We ran MS1 on the (101̄0) surface of Mg₆MnGa₂ (P6̄2m) (20.8 Å film) (remark: not the ground state; doubtful: it includes the strain energy of another functional's geometry) and found that its γ_surf is 0.7 J m⁻². We ran PBEsol on Y2Pt4NiGa3 (C222) and found that its electronic DOS in a window of about ±0.4 eV centered on the Fermi energy is 0.542 states/eV per atom. We ran LDA on Ni incorporated on the Cu sublattice in V₂CuAl (P4/mmm) (1 in 8) and found that its electronic DOS in a window of about ±0.4 eV centered on the Fermi energy is 0.889 states/eV per atom. When Cl substituting for S (site 5 of 5) in Mg2Pb5S5Se2 (Cm) (1 in 15) is calculated with PBEsol, the substitution energy E_sub is -0.3 eV. We ran PET-OMat-S (machine-learned potential) on Sn substituting for Ga (5-fold site) in SrPtCuGa2 (Cmme) (1 in 12) and found that its substitution energy E_sub is 0.0 eV. We ran M06-2X on Te incorporated on the vanadium sublattice in scheelite-type yttrium orthovanadate (1 in 4) (remark: doubtful) and found that its calculated largest gap near EF is 4.865 eV. As measured, undoped YVO4 (I41/amd) has a band gap of 3.7 eV (phosphor host, Eu activated). When Mn substituting for Fe (next to 2 Al and 12 Fe) in Fe3Al (P4/mmm) (1 in 24) is calculated with SevenNet-0 (machine-learned potential) (remark: doubtful: it relaxed to a cell whose proportions differ from the given one's by over 8%), the substitution energy E_sub is -0.1 eV. We ran mBEEF on ZrTa3C4 (Pmmm) and found that its electronic DOS in a window of about ±0.4 eV centered on the Fermi energy is 0.308 states/eV per atom. We ran r2SCAN+SOC on Ge incorporated on the As sublattice in ordered InP₀.₇₅As₀.₂₅ (Pmm2) (1 in 4) and found that its substitution energy E_sub is 1.6 eV. When a freestanding sheet of ordered GaSe₀.₅S₀.₅ is calculated with HSE06, the calculated largest gap near EF is 2.911 eV and the calculated ε(lowest unoccupied) − ε(highest occupied) is 2.911 eV. We ran HSE06 on the (112̄0) surface of Ru₄RhNi (P3m1) (6.7 Å film) and found that its electronic DOS in a window of about ±0.2 eV centered on the Fermi energy is 0.837 states/eV per atom. We ran PBEsol on La2NBi (P4/nmm) and found that its electronic DOS in a window of about ±0.2 eV centered on the Fermi energy is 0.140 states/eV per atom. When Pb incorporated on the Si sublattice (9-fold site) in diplatinum silicide (P31m) (1 in 9) is calculated with PBEsol, the lattice parameter a is 6.626 angstrom, the lattice parameter c is 3.540 angstrom, the mean dopant-site bond length (CN = 9) is 2.708 angstrom and the change in average atomic volume is 4.064 %. We ran r2SCAN on the (010) surface of K2BaCd2Te4 (C2/m) (9.2 Å film) (remark: doubtful: it includes the strain energy of another functional's geometry) and found that its γ_surf is 0.4 J m⁻². We ran PET-OMat-S (machine-learned potential) on ScZrZn3 (Cmcm) and found that its incompressibility is 88 GPa. We ran PBEsol on W incorporated on the Mo sublattice (8-fold site) in V₄Mo₃Co (P4/mmm) (1 in 12) and found that its substitution energy E_sub is 0.1 eV. We ran LDA on the (100) surface of MoGeSi (P4/nmm) (3.4 Å film) (remark: doubtful: it includes the strain energy of another functional's geometry) and found that its γ_surf is 2.2 J m⁻². We ran r2SCAN+SOC on a neutral Ca vacancy defect in CaMg₂La (Fm3̄m) (32-atom cell) and found that its electronic DOS in a window of about ±0.4 eV centered on the Fermi energy is 0.847 states/eV per atom. When the (110) surface of bismuth niobate (Cmc2₁) (11.3 Å film) is calculated with HLE17, the EA is 5.1 eV. When Cu₃AsSe₄ (Pmn2₁) is calculated with PBEsol, the electronic DOS in a window of about ±0.4 eV centered on the Fermi energy is 0.391 states/eV per atom. We ran HSE06 on the (101̄0) surface of α-uranium trioxide (P3̄m1) (19.5 Å film) (remark: doubtful) and found that its calculated bandgap energy is 3.0 eV. Measurements on UO3 (P-3m1) find a band gap of 2.26 eV (film, UV-vis spectroscopy). We ran LDA on the (112̄0) surface of TaNbC (P3m1) (6.2 Å film) and found that its WF is 3.8 eV. When SbTeSe (P1̄) is calculated with r2SCAN (remark: doubtful), the incompressibility is 19 GPa. When a neutral Sc vacancy (site 4 of 5) in YSc5InN7 (Cm) (28-atom cell, from the pure elements) is calculated with rMS-RPBEl (remark: doubtful: it includes the strain energy of another functional's geometry), the energy of formation is 9.2 eV. When PtTeSe₄ (P1̄) is calculated with PET-OMat-S+D3(BJ) (machine-learned potential) (remark: without LO-TO splitting), the highest phonon wavenumber at q = 0 (without LO–TO splitting) is 213 cm^-1. When Zn substituting for Cu in CoCuIn2 (P4/mmm) (1 in 8) is calculated with PBEsol, the electronic DOS in a window of about ±0.4 eV centered on the Fermi energy is 0.489 states/eV per atom, the total spin magnetic moment of the cell is 0.000 μ_B and the highest spin moment of any atom is 0.730 μ_B. When the (100) surface of La₃Ni₇Cu₂ (C2/m) (12.3 Å film) is calculated with HSE06 (remark: doubtful: it includes the strain energy of another functional's geometry), the γ_surf is 1.3 J m⁻². We ran rMS-RPBEl on TaPt2 (I4/mmm) (remark: doubtful: it includes the strain energy of another functional's geometry) and found that its formation enthalpy is -0.8 eV atom⁻¹. We ran HSE06 on the (11-20) surface of Hf2N (P-3m1) (14.4 Å film) and found that its calculated bandgap energy is 0.0 eV. When a neutral Ga vacancy defect (site 2 of 2) in Zn₃Ga₂Ge₃N₈ (P4̄) (32-atom cell, from the pure elements) is calculated with TM (remark: doubtful: it includes the strain energy of another functional's geometry), the energy of formation is 6.5 eV. We ran LDA on the (100) surface of BaPd2Al (Pmmn) (8.6 Å film) and found that its WF is 3.4 eV. We ran r2SCAN on Sn incorporated on the Co sublattice in Rb₂AgCoCl₆ (Fm3̄m) (1 in 4) and found that its total spin magnetic moment of the cell is 7 μ_B and its highest spin moment of any atom is 2.461 μ_B.